Within PET-OMat-S (machine-learned potential), GaB4P5 (Cm) (remark: without LO-TO splitting) is found to have a maximum zone-center phonon frequency (no LO-TO splitting) of 745 cm-1. Within DFT (PBEsol), SnGe2Si3N8 (C2/m) (+1.2% uniaxial strain along [100]) (remark: without LO-TO splitting) is found to have a maximum zone-center phonon frequency (no LO-TO splitting) of 848 cm-1. Within DFT (PBEsol), Al2ScN3 (P3m1) (under uniaxial strain of +4.5% in the [1-100] direction, other dimensions fixed) (remark: without LO-TO splitting) is found to have a maximum zone-center phonon frequency (no LO-TO splitting) of 767 cm-1. In experiments on unstrained KTaO3 (Pm-3m), the highest zone-centre phonon is 543 cm⁻¹ (powder, 300 K, infrared reflectivity). perovskite KTaO3 (-3% isotropic strain within the (001) plane) was studied in PET-OMat-S (machine-learned potential) (remark: without LO-TO splitting), where its maximum zone-center phonon frequency (no LO-TO splitting) equals 623 cm-1. Within PET-MAD-S 1.6 (machine-learned potential), SnCdS2 (P4/mmm) (remark: without LO-TO splitting) is found to have a maximum zone-center phonon frequency (no LO-TO splitting) of 160 cm-1. As measured, CuInSe2 (I-42d) has a highest zone-centre phonon of 212 cm⁻¹ (unpolarised far-infrared reflectivity). Within DFT (PBE), CuInSe2 (P63/mmc) (remark: without LO-TO splitting) is found to have a maximum zone-center phonon frequency (no LO-TO splitting) of 310 cm-1. ordered MgS0.5Se0.5 (R-3m) ((11-20) plane strained biaxially by +2.4%, remaining dimensions unchanged) was studied in PET-OMat-S (machine-learned potential) (remark: without LO-TO splitting), where its maximum zone-center phonon frequency (no LO-TO splitting) equals 325 cm-1. Within GFN1-xTB (tight binding), PdCu7 (Pmm2) (remark: without LO-TO splitting) is found to have a maximum zone-center phonon frequency (no LO-TO splitting) of 170 cm-1. Re3Co3Pt2 (Amm2) was studied in PET-OMat-S (machine-learned potential) (remark: without LO-TO splitting), where its maximum zone-center phonon frequency (no LO-TO splitting) equals 221 cm-1. Within PBE+D3(BJ), ordered Ga0.5Al0.5As0.5Sb0.5 (P3m1) (remark: without LO-TO splitting) is found to have a maximum zone-center phonon frequency (no LO-TO splitting) of 329 cm-1. CdB4Sn (Pmmm) was studied in PET-MAD-S 1.6 (machine-learned potential) (remark: doubtful: it relaxed to a cell whose proportions differ from the given one's by over 8%; without LO-TO splitting), where its maximum zone-center phonon frequency (no LO-TO splitting) equals 733 cm-1. In experiments on Si3N4 (P63/m) at ambient pressure, the highest zone-centre phonon is 1047 cm⁻¹ (Raman). beta-Si3N4 (5 GPa) was studied in DFT (PBEsol) (remark: without LO-TO splitting), where its maximum zone-center phonon frequency (no LO-TO splitting) equals 1064 cm-1. ordered Ta0.5Nb0.5C (P-6m2) (+0.8% isotropic strain within the (0001) plane) was studied in DFT-LDA (remark: without LO-TO splitting), where its maximum zone-center phonon frequency (no LO-TO splitting) equals 708 cm-1. Within MACE-MPA-0 (machine-learned potential), GeSi2 (C2/m) (+3.6% uniaxial strain along [100], other dimensions held) (remark: without LO-TO splitting) is found to have a maximum zone-center phonon frequency (no LO-TO splitting) of 391 cm-1. Experimentally, ZnS (F-43m) at ambient pressure has a highest zone-centre phonon of 278 cm⁻¹ (at 16 K, by Raman scattering). Within DFT (PBE), sphalerite (ZnS) (2 GPa) (remark: without LO-TO splitting) is found to have a maximum zone-center phonon frequency (no LO-TO splitting) of 275 cm-1. Within PET-OMat-S (machine-learned potential), RbLaS2 (R-3m) (+1% isotropic strain within the (0001) plane) (remark: without LO-TO splitting) is found to have a maximum zone-center phonon frequency (no LO-TO splitting) of 230 cm-1. Experimentally, Si0.5Ge0.5 (diamond-type random alloy, Fd-3m) has a highest zone-centre phonon of 490 cm⁻¹ (film, 300 K, Raman scattering). SiGe (P21/m) (+2% biaxial strain in the (001) plane) was studied in DFT (PBEsol) (remark: without LO-TO splitting), where its maximum zone-center phonon frequency (no LO-TO splitting) equals 472 cm-1. When SnO2 (P42/mnm) is measured, the highest zone-centre phonon is 776 cm⁻¹ (rutile, single crystal, B2g, Raman). rutile SnO2 was studied in DFT (PBE) (remark: without LO-TO splitting), where its maximum zone-center phonon frequency (no LO-TO splitting) equals 707 cm-1. Sc2O2Se (I-4m2) was studied in DFT-LDA (remark: without LO-TO splitting), where its maximum zone-center phonon frequency (no LO-TO splitting) equals 603 cm-1. Within DFT (PBE), MoN2 (P63/mmc) (remark: without LO-TO splitting) is found to have a maximum zone-center phonon frequency (no LO-TO splitting) of 1105 cm-1. ordered AgAl0.5Ga0.5S2 (I-4) was studied in DFT (PBEsol) (remark: without LO-TO splitting), where its maximum zone-center phonon frequency (no LO-TO splitting) equals 426 cm-1. TaNbCN (P3m1) was studied in PET-OMat-S (machine-learned potential) (remark: without LO-TO splitting), where its maximum zone-center phonon frequency (no LO-TO splitting) equals 707 cm-1. Within DFT (PBEsol), HfAl (P4/mmm) (keeping the TiAl lattice) (remark: without LO-TO splitting) is found to have a maximum zone-center phonon frequency (no LO-TO splitting) of 350 cm-1. Measurements on unstrained SiO2 (P3221) find a highest zone-centre phonon of 1157 cm⁻¹ (1.5 K, infrared reflectivity fit). α-quartz SiO2 (P3221) (+2.4% biaxial strain in the (0001) plane, other dimensions held) was studied in DFT (PBEsol) (remark: without LO-TO splitting), where its maximum zone-center phonon frequency (no LO-TO splitting) equals 1150 cm-1. Within r2SCAN meta-GGA, ordered ScGa0.5Al0.5O3 (R3) (remark: without LO-TO splitting) is found to have a maximum zone-center phonon frequency (no LO-TO splitting) of 688 cm-1. In the lab, unstrained PbS (Fm-3m) shows a highest zone-centre phonon of 65 cm⁻¹ (at 300 K). Within r2SCAN meta-GGA, galena (PbS) (+1.2% [001] uniaxial strain) (remark: without LO-TO splitting) is found to have a maximum zone-center phonon frequency (no LO-TO splitting) of 65 cm-1. A 2D sheet of ZrS2 (+1% equibiaxial in-plane strain) was studied in DFT (PBE) (remark: without LO-TO splitting), where its maximum zone-center phonon frequency (no LO-TO splitting) equals 326 cm-1. BaPtSb (P-6m2) was studied in DFT (PBE) (remark: without LO-TO splitting), where its maximum zone-center phonon frequency (no LO-TO splitting) equals 165 cm-1. W2MoSi6 (C222) (+2% biaxial strain in the (001) plane) was studied in DFT (PBE) (remark: without LO-TO splitting), where its maximum zone-center phonon frequency (no LO-TO splitting) equals 412 cm-1. Within DFT (PBEsol), chalcopyrite LiInTe2 (+1.5% isotropic strain within the (001) plane) (remark: without LO-TO splitting) is found to have a maximum zone-center phonon frequency (no LO-TO splitting) of 322 cm-1. Experimentally, NbTe2 (monoclinic distorted 1T, C2/m) has a highest zone-centre phonon of 254.1 cm⁻¹ (Raman spectroscopy). 1T-NbTe2 (P-3m1) was studied in rev-vdW-DF2 (remark: without LO-TO splitting), where its maximum zone-center phonon frequency (no LO-TO splitting) equals 251 cm-1. Within PET-OMat-S (machine-learned potential), Rb5Cd2As3 (I4/mmm) (remark: without LO-TO splitting) is found to have a maximum zone-center phonon frequency (no LO-TO splitting) of 137 cm-1.